DFT results

compound  space group  experiment  functional  volume [Å³ per atom]
Sb  Cmce  Sb (R-3m): volume = 29.96 Å³/atom (4 K, diffraction)  r²SCAN+rVV10  31.9
AlV2S4  I4_1/amd  -  r²SCAN  18.1
O4N3H9S2  P1  -  r²SCAN+D4  9.8
Na2BaBi2O5  P1  -  r²SCAN+rVV10  16.9